Simulation summary

compound; symmetry; case; lab value; functional; remark; average volume per atom [Å³/atom]
CoB; Pnma; -; volume = 7.86 Å³/atom (diffraction); TM; -; 8
LaRhSi₂; Cmcm; -1% uniaxial strain along [010]; -; r²SCAN; -; 19
SrSbAsO₆; P312; -; -; GGA-PBEsol; -; 14
HfMo₆P₄; P6̄m2; at 1.5 GPa; -; HSEsol; -; 14
Hf₄RuAg₃; P4/mmm; -; -; PET-OMat-S (machine-learned potential); -; 19
lead bromochloride; Cmmm; -; -; DFT-LDA; -; 33
rammelsbergite (nickel diarsenide); -; +1.5% biaxial strain in the (001) plane; unstrained NiAs2 (Pnnm): volume = 16.29 Å³/atom (diffraction); r2SCAN+rVV10; -; 16
MnCoB₂; Pmc2₁; at 2 GPa; -; HSE; doubtful: the cell isn't fully relaxed; 9
CoNi₆Cu₅; Immm; -; -; r²SCAN; -; 11
Cr₄Fe₂AlGa; Pmmn; -3% biaxial strain in the (010) plane; -; GGA-PBEsol; -; 11
Au6CdBi; Pmm2; -; -; PET-OMat-S (machine-learned potential); -; 20
Ta₂Cr; I4/mmm; +1% uniaxial strain along [110]; -; HSEsol+SOC; -; 15
RhCo; R-3m; -; -; GGA-PBEsol; -; 12
ZrTiIr₆; Fm3̄m; -; -; DFT-LDA; -; 14
PtTe2; Pa-3; -; PtTe2 (P-3m1): volume = 24.43 Å³/atom (diffraction); r²SCAN; -; 25
Hg₂BeSeTe₂; P3m1; -; -; HSE; -; 29